First-principles data

2H-CdI2 (space group P-3m1), sheet, 1 layer | PBEsol+D3(BJ) | cleavage energy 0.40 J/m²
LuTiB4 (space group Immm) | MACE-MPA-0 (machine-learned potential) | V/N 9.9 A^3/atom
Ni2Cu3 (space group Immm) | optB88-vdW (remark: doubtful) | average DOS within approximately ±0.2 eV of the Fermi level 0.702 states/eV per atom
HgZnSSe (space group R3m) | hybrid DFT (HSE06) | computed Eg (direct) 1.119 eV
HfMoSi (space group Pnma), (001) surface, 4.1 Å film | DFT (PBE) | WF 4.29 eV
Te2As2S (space group C2/m) | PET-OMat-S+D3(BJ) (machine-learned potential) (remark: doubtful: it relaxed to a cell whose proportions differ from the given one's by over 8%; without LO-TO splitting) | highest phonon wavenumber at q = 0 (without LO–TO splitting) 254 1/cm
BC2N (space group Pmm2), neutral V_C center (next to 2 B and 2 C), 32-site supercell, all Δμ = 0 relative to the elemental phases | DFT (LDA) (remark: doubtful: it includes the strain energy of another functional's geometry) | defect formation energy 5.76 eV
Ba2Fe4P3Br3 (space group Amm2) | DFT (PBEsol) | length of lattice vector a 5.175 Å | b lattice parameter 7.702 Å | cell parameter along the c axis 13.30 Å | mass density 5.206 g/cc | nearest-neighbor distance averaged over all atoms 2.463 Å | avg. distance from Ba to its 12 NNs 3.447 Å
CaFCl (space group P63/mmc), (11-20) surface, 9.8 Å film | PBE+D3(BJ) | ionization potential (IP) 6.24 eV
InGaSe2 (space group P-3m1) | DFT (LDA) (remark: doubtful: the gap is so narrow that the bands may be inverted) | hole effective mass (harmonic mean over directions) 0.082 m0
InGa3S4 (space group P3m1), Sn_Ga center (site 1 of 3), substituted fraction x = 1/12 | r2SCAN+rVV10 (remark: doubtful: it includes the strain energy of another functional's geometry) | ΔE_sub 2.05 eV
SnSiGe2 (space group R3m), neutral Ge-on-Sn antisite (site 2 of 2), 32-atom cell, from the pure elements | DFT (PBEsol) | defect formation energy -0.16 eV
3R-MoS2 (space group R3m), sheet, 3 layers | PET-OMat-S+D3(BJ) (machine-learned potential) | cleavage energy 0.50 J/m²
Co3NiB2(1 1 0) surface (space group Fmm2), 7.2 Å thick layer | DFT (PBE) | E_surf 2.42 J/m²
TiGaCl6 (space group R3), sheet, thickness 1 layer | rVV10 | formation enthalpy -1.47 eV per atom
delafossite CuInO2(11-20) surface, 5.0 Å thick layer | hybrid DFT (HSE06) | ionization potential (IP) 5.24 eV
cubic CdSe (space group F-43m) | MACE-MPA-0+D3(BJ) (machine-learned potential) | V/N 28.9 A^3/atom [expt.: CdSe (P63mc): volume = 28.05 Å³/atom (diffraction)]
Ti2GeO6 (space group C2) | rigid-ion Morse (force field) (remark: doubtful) | Voigt–Reuss–Hill shear modulus 18.61 GPa | VRH-averaged elastic modulus E 52.41 GPa | highest zone-center phonon frequency of the computed cell 1006 1/cm | alloy formation enthalpy from the P3221 parent compounds GeO2 and TiO2 1.008 meV/atom | VRH Poisson's ratio 0.408 | longitudinal wave velocity of the polycrystalline aggregate 6.728 km/s
AgBiS (space group Pnma) | DFT (PBEsol) (remark: doubtful: it includes the strain energy of another functional's geometry) | formation enthalpy -0.02 eV per atom
GeSiCSn (space group P3m1), neutral Ge-on-Sn antisite, 36-atom cell | DFT (PBEsol) | average outward relaxation of the first-neighbor shell around the defect -0.137 Å | largest displacement of a host atom 0.137 Å
CSi3 (space group P3) | DFT (PBE) | computed bandgap energy 0.35 eV
cubic BP(1 1 0) surface, 16.1 Å thick layer | DFT (PBEsol) | electron affinity (EA) 5.20 eV
TiSn2S6, sheet | hybrid DFT (HSE06) (remark: doubtful: the step to a band edge, which was taken from another method's bands, may not hold here) | electron affinity (EA) 5.50 eV
Zr3Co2Ni2Si5 (space group Pmm2), Ru_Co center (next to 6 Si and 2 Zr), substituted fraction x = 1/4 | PBE+rVV10L (remark: doubtful: the average over energy may be far from the value at the Fermi level itself, and can even change the other way) | average DOS within approximately ±0.4 eV of the Fermi level 0.384 states/eV per atom